DFT results

We ran DFT-PBEsol on SnZn3Hf4O12 in Im-3 (+2.4% uniaxial strain along [110]) and found that its computed minimum vertical band gap is 3.530 eV. We ran DFT (r2SCAN) on tetragonal ZrTiO4 (zirconium titanate) in I-4m2 (under biaxial strain of +2% in the (001) plane, other dimensions fixed) and found that its computed minimum vertical band gap is 2.955 eV. In the lab, unstrained ZrTiO4 (alloy, Pbcn) shows a band gap of 3.65 eV (diffuse reflectance at room temperature). We ran PET-OMat-S (machine-learned potential) on monoclinic InGaAsP in Pm and found that its energy relative to the Pmc21 ordering is 13.34 meV/atom. We ran DFT (LDA) on cubic Ca3ZnO4 in Pm-3m and found that its volume per atom is 12.3 A^3/atom. When tetragonal BaBiSe2Br in I4mm is calculated with PBE+D3(BJ), the computed VBM–CBM gap is 0.00 eV. We ran rev-vdW-DF2 on rhombohedral CuGaTe2 (copper gallium ditelluride) in R3m and found that its density of electronic states g(E) within roughly 0.2 eV on either side of the Fermi level is 0.526 states/eV per atom and its avg. Fermi velocity vF is 6.750 10⁵ m/s. We ran DFT-PBE on trigonal AlSc2N3 in P-3m1 and found that its lattice parameter a is 3.103 Å, its lattice constant c is 7.545 Å, its crystallographic density Dx is 4.194 g/cm³ and its average nearest-neighbor distance ⟨dNN⟩ is 2.173 Å. We ran r2SCAN+rVV10 on tetragonal AgLaNb2O7 in I-4m2 (at 2.5 gigapascals) and found that its volume per atom is 14.2 A^3/atom. In experiments on AgLaNb2O7 (I41/acd) at ambient pressure, the volume is 14.63 Å³/atom (diffraction). We ran LDA+U on rhombohedral TiFeI6 in R3 and found that its net spin moment is 0.50 μB/atom. When orthorhombic WTiO4 in Pmn21 (at 4 gigapascals) is calculated with DFT (r2SCAN), the lattice parameter a is 2.842 Å, the lattice parameter b is 9.497 Å, the lattice constant c is 4.753 Å, the crystallographic density Dx is 7.654 g/cm³, the average nearest-neighbor distance ⟨dNN⟩ is 1.935 Å and the min. O–1NN distance is 1.893 Å. When rock-salt lead(II) selenide in Fm-3m ((110) biaxial strain, ε = -0.8%) is calculated with DFT-PBEsol, the crystallographic density Dx is 8.464 g/cm³, the average nearest-neighbor distance ⟨dNN⟩ is 3.025 Å, the min. Se–1NN distance is 3.025 Å, the maximum distance from Se to its first-shell neighbors is 3.046 Å and the relative change in the (110) interplanar spacing is 0.602 %. As measured, unstrained PbSe (rock salt, Fm-3m) has a density of 8.26 g/cm³. When rhombohedral CsPt2Se3 in R-3m ((0001) biaxial strain, ε = +1%) is calculated with PET-OMAD-S+D3(BJ) (machine-learned potential), the elastic strain energy is 1.231 meV/atom and the average in-plane stress (σxx + σyy)/2 (tensile > 0) is 0.742 GPa.